{"formula": "MgCd2GeO4", "sg": "P3m1", "xc": "DFT-r2SCAN", "near-Fermi-level density of states (DOS, window half-width ≈ 0.2 eV) [states/eV per atom]": 0.108}
{"formula": "LuY", "sg": "Pm-3m", "xc": "DFT-PBE", "near-Fermi-level density of states (DOS, window half-width ≈ 0.2 eV) [states/eV per atom]": 2.136, "mean Fermi speed [10⁵ m/s]": 2.612, "relative energy E_rel (reference: P-6m2 structure) [meV per atom]": 111.2}
{"formula": "Ag2AuSn", "sg": "Pmm2", "case": "on the lattice of Ag2CuSn", "xc": "DFT-PBEsol", "near-Fermi-level density of states (DOS, window half-width ≈ 0.2 eV) [states/eV per atom]": 0.250}
{"formula": "Ir2Pd", "sg": "I4/mmm", "xc": "DFT-PBEsol", "near-Fermi-level density of states (DOS, window half-width ≈ 0.2 eV) [states/eV per atom]": 1.325}
{"formula": "FeCo2Ni", "sg": "C2/m", "xc": "DFT (LDA)", "near-Fermi-level density of states (DOS, window half-width ≈ 0.2 eV) [states/eV per atom]": 1.118, "mean Fermi speed [10⁵ m/s]": 2.561, "spin polarization near EF [%]": -68.87, "maximum local spin moment [μB]": 2.602}
{"formula": "Cu2SeBr2", "sg": "Pmmm", "case": "at 2 GPa", "xc": "rev-vdW-DF2", "near-Fermi-level density of states (DOS, window half-width ≈ 0.2 eV) [states/eV per atom]": 0.797}
{"formula": "MoSe2", "case": "sheet", "xc": "DFT (LDA)", "remark": "doubtful", "near-Fermi-level density of states (DOS, window half-width ≈ 0.2 eV) [states/eV per atom]": 0.479}
{"formula": "Hf2V2CN3", "sg": "C2/m", "xc": "RPBE", "near-Fermi-level density of states (DOS, window half-width ≈ 0.2 eV) [states/eV per atom]": 0.517}
{"formula": "CsCl-type TiCo", "xc": "DFT (LDA)", "remark": "doubtful", "near-Fermi-level density of states (DOS, window half-width ≈ 0.2 eV) [states/eV per atom]": 1.300, "mean Fermi speed [10⁵ m/s]": 3.388}
{"formula": "HfAu2", "sg": "I4/mmm", "xc": "DFT-PBEsol", "near-Fermi-level density of states (DOS, window half-width ≈ 0.2 eV) [states/eV per atom]": 0.479, "mean Fermi speed [10⁵ m/s]": 3.038}
{"formula": "SrRuO3", "sg": "I4/mcm", "expt.": "SrRuO3 (Pnma): ordered moment 1.4 μB (for Ru, neutron powder diffraction)", "xc": "DFT-PBEsol", "near-Fermi-level density of states (DOS, window half-width ≈ 0.2 eV) [states/eV per atom]": 0.548, "spin polarization near EF [%]": -19.62, "maximum local spin moment [μB]": 1.094}
{"formula": "YPb3", "sg": "Pm-3m", "case": "at 10 GPa", "xc": "DFT-PBEsol", "near-Fermi-level density of states (DOS, window half-width ≈ 0.2 eV) [states/eV per atom]": 0.523, "mean Fermi speed [10⁵ m/s]": 7.689}
{"formula": "FeNi3ZnAl3", "sg": "P4mm", "xc": "WC", "near-Fermi-level density of states (DOS, window half-width ≈ 0.2 eV) [states/eV per atom]": 0.646}
{"formula": "TaMoSe4", "case": "freestanding sheet", "xc": "DFT-PBE", "near-Fermi-level density of states (DOS, window half-width ≈ 0.2 eV) [states/eV per atom]": 0.581}
{"formula": "MoTiC2", "sg": "R-3m", "xc": "DFT (LDA)", "near-Fermi-level density of states (DOS, window half-width ≈ 0.2 eV) [states/eV per atom]": 0.326, "mean Fermi speed [10⁵ m/s]": 5.378}
{"formula": "CdGa5", "sg": "P-6m2", "xc": "DFT-PBEsol", "near-Fermi-level density of states (DOS, window half-width ≈ 0.2 eV) [states/eV per atom]": 0.354}
{"formula": "Heusler Co2MnGa", "sg": "Fm-3m", "xc": "DFT-PBEsol", "near-Fermi-level density of states (DOS, window half-width ≈ 0.2 eV) [states/eV per atom]": 0.546, "mean Fermi speed [10⁵ m/s]": 2.048, "spin polarization near EF [%]": 75.80, "G_Hill [GPa]": 94.56, "isotropic Young's modulus in the Voigt–Reuss–Hill (VRH) scheme [GPa]": 248.4, "elastic stiffness constant C11 [GPa]": 279.2}
{"formula": "WSnO4", "sg": "P4/mmm", "xc": "DFT-PBE", "near-Fermi-level density of states (DOS, window half-width ≈ 0.2 eV) [states/eV per atom]": 0.651}
{"formula": "Mo3SnTe8", "case": "freestanding sheet, +1.2% biaxial strain in its plane", "xc": "PBE+D3(BJ)", "near-Fermi-level density of states (DOS, window half-width ≈ 0.2 eV) [states/eV per atom]": 0.482, "elastic strain energy [meV per atom]": 2.742, "avg. in-plane σ2D (tension > 0) [N/m]": 1.800}
{"formula": "Li4Na2HgPb", "sg": "P4/mmm", "case": "+0.8% biaxial strain in the (001) plane", "xc": "PBE+D3(BJ)+SOC", "near-Fermi-level density of states (DOS, window half-width ≈ 0.2 eV) [states/eV per atom]": 0.405}
{"formula": "BaSi2", "sg": "I4/mmm", "xc": "rSCAN", "near-Fermi-level density of states (DOS, window half-width ≈ 0.2 eV) [states/eV per atom]": 0.359, "mean Fermi speed [10⁵ m/s]": 9.039}
{"formula": "PtCd4", "sg": "P4/nbm", "xc": "LAK", "remark": "doubtful", "near-Fermi-level density of states (DOS, window half-width ≈ 0.2 eV) [states/eV per atom]": 0.241}
{"formula": "ScMn5Sn2C2", "sg": "I4/mmm", "xc": "DFT-PBEsol", "near-Fermi-level density of states (DOS, window half-width ≈ 0.2 eV) [states/eV per atom]": 1.053, "spin polarization near EF [%]": -14.80, "maximum local spin moment [μB]": 2.845}
{"formula": "MgTe2", "sg": "P63/mmc", "xc": "rSCAN", "near-Fermi-level density of states (DOS, window half-width ≈ 0.2 eV) [states/eV per atom]": 0.145}
{"formula": "LiAgCuS2", "sg": "C2/m", "xc": "DFT-PBE", "near-Fermi-level density of states (DOS, window half-width ≈ 0.2 eV) [states/eV per atom]": 0.323}
{"formula": "W4MoN5", "sg": "Amm2", "case": "+1% uniaxial strain along [010]", "xc": "DFT-PBEsol", "near-Fermi-level density of states (DOS, window half-width ≈ 0.2 eV) [states/eV per atom]": 0.528}
{"formula": "W2N", "sg": "P-31m", "case": "+2% biaxial strain in the (0001) plane, other dimensions held", "xc": "DFT-r2SCAN", "remark": "doubtful", "near-Fermi-level density of states (DOS, window half-width ≈ 0.2 eV) [states/eV per atom]": 0.480}
{"formula": "Pb2ZnS2Te", "sg": "I4mm", "case": "at 1.5 GPa", "xc": "DFT (LDA)", "near-Fermi-level density of states (DOS, window half-width ≈ 0.2 eV) [states/eV per atom]": 0.203}
{"formula": "Zr2NbMoC4", "sg": "R3m", "xc": "optB88-vdW", "near-Fermi-level density of states (DOS, window half-width ≈ 0.2 eV) [states/eV per atom]": 0.352}
{"formula": "Ba3C", "sg": "P63/mcm", "case": "+1% biaxial strain in the (0001) plane, other dimensions held", "xc": "DFT-PBE", "near-Fermi-level density of states (DOS, window half-width ≈ 0.2 eV) [states/eV per atom]": 0.949}
{"formula": "In2O", "sg": "Pn-3m", "xc": "DFT-PBE", "near-Fermi-level density of states (DOS, window half-width ≈ 0.2 eV) [states/eV per atom]": 0.544}
{"formula": "InBSi", "sg": "P63/mmc", "xc": "DFT-r2SCAN", "near-Fermi-level density of states (DOS, window half-width ≈ 0.2 eV) [states/eV per atom]": 0.226}